Calculated properties

Calculations on an ultrathin sheet of orthorhombic germanium monosulfide (Pnma) (3-layer) with rev-vdW-DF2 yield an ionization energy of 5.09 eV. Experimentally, GeS (orthorhombic (GeS-type, Pnma)) has an ionisation energy of 5.7 eV (photoemission).
With HSE06@PBE, we obtain for the (110) rutile germanium oxide surface (P4_2/mnm) (15.7 Å thick film) an ionization energy of 9.17 eV.
With HSE06@PBE, we obtain for the (11-20) Cd1 Cl1 H1 O1 surface (P6_3mc) (9.1 Å thick film) an ionization energy of 8.15 eV.
Calculations on the (11-20) face of magnesium scandium gallium oxide MgScGaO4 (R3m) (8.2 Å thick film) with RPBE yield an ionization energy of 5.40 eV.